| Formula | Symmetry | Theory | Volume [Å³ per atom] | observed |
|---|---|---|---|---|
| potassium bromoplatinate | P4/mnc | PET-OMAD-S (machine-learned potential) | 30 | K2PtBr6 (Fm-3m): volume = 30.80 Å³/atom (diffraction) |